Calculated properties

When the (111) surface of Ag3ZrTe4 in P-43m is calculated with r²SCAN+rVV10, the specific surface energy is 0.52 J/m2. When a (331)-oriented surface of cubic Zr4Os2N in Fd-3m is calculated with r2SCAN, the specific surface energy is 2.32 J/m2. When monoclinic Zr8N7 in C2/m is calculated with PBEsol, the atomic volume is 12.6 Å³/atom. When Fe11O12 in P-1 is calculated with r²SCAN+U+rVV10, the magnetic moment is 0.00 μB/atom. When a (111)-oriented surface of monoclinic osmium digermanide in C2/m is calculated with r2SCAN, the WF is 4.84 eV. When the (0001) surface of HoPd2Al3 in P6/mmm (slab: large) is calculated with the study of adsorption in BEEF-vdW (on RPBE's structures), the BEEF-vdW uncertainty in the adsorption energy of CO is 0.13 eV. When SrLaCuS3 in Cmcm is calculated with r2SCAN, the atomic volume is 23.8 Å³/atom. When hexagonal YAg2Zn3 in P6/mmm is calculated with RPBE (remark: +2.77 eV and +2.06 eV on other faces), the RPBE adsorption energy of C is 2.28 eV. When Mn on Sn's site in ilmenite-type MgSnO3 in R-3 is calculated with r²SCAN, against HSE06's band edges, the donor level below the CBM is 3.59 eV, the energy of the defect's acceptor level (E_VBM = 0) is 3.77 eV and the energy separation between the deepest defect level and the nearest band edge is 0.92 eV. We ran HSE06 on monoclinic Cu2ZnGeTe3S in Cm and found that its calculated smallest direct band-gap energy E_g,dir is 0.72 eV, its calculated band gap including spin-orbit coupling is 0.49 eV, its mass per unit volume is 5.62 g/cm^3 and its signed distance to the hull of all other phases (positive above) is 43 meV/atom. We ran r²SCAN+rVV10 on a (310)-oriented surface of cubic PbSn3Te4 in Pm-3m and found that its specific surface energy is 0.37 J/m2. When orthorhombic InSbSe3 in Pnma is calculated with HSE06+D3, the calculated band-gap energy is 1.49 eV. As measured, it has a band gap of 0.92 eV (optical measurement).